Simulation summary

Compound  Space group  Case  Method  Remark  Result  measured
CdHgZnS3  P3m1  -  PET-MAD-S 1.6 (machine-learned potential)  -  bulk modulus 61 GPa  -
Ta2Mo3Co3  Amm2  -  PET-OMat-S (machine-learned potential)  -  volume 14.5 Å³ per atom  -
chalcopyrite zinc tin antimonide  -  at 1 GPa  PBEsol  -  lowest optical phonon at the zone centre (negative if imaginary) 39.45 cm⁻¹  -
diamond cubic silicon  -  at 1.5 GPa  Tersoff (force field)  -  shear modulus (Hill average) 51.69 GPa; Young's modulus (Hill average) 133.1 GPa; elastic constant C11 148.5 GPa; elastic constant C12 81.98 GPa; elastic constant C44 69.47 GPa; Poisson's ratio (Hill average) 0.287  Si (Fd-3m) at ambient pressure: shear modulus 64.1 GPa, Young's modulus 160 GPa (298 K), C12 63.94 GPa (single crystal, 300 K), Poisson's ratio 0.22 (polycrystal, polysilicon); Si (cubic, Fd-3m) at ambient pressure: C44 79.6 GPa (single crystal, 298 K); Si (diamond, Fd-3m) at ambient pressure: C11 166 GPa (ultrasonic wave propagation)
ordered Sn0.4Si0.6C  Cm  -  PBE  -  volume 12.6 Å³ per atom  -
PtPdF8  C2  -  HSE06@PBE  doubtful: the step to a band edge, which was taken from another method's bands, may not hold here  theoretical band gap 2.27 eV  -
ordered Ga0.5Al0.5P  R3m  under biaxial strain of +1.2% in the (0001) plane  GFN1-xTB (tight binding)  -  volume 22.3 Å³ per atom  -
ordered Si0.5Ge0.5NF  Cmmm  -  PBE+D3(BJ)  -  volume 10.2 Å³ per atom  -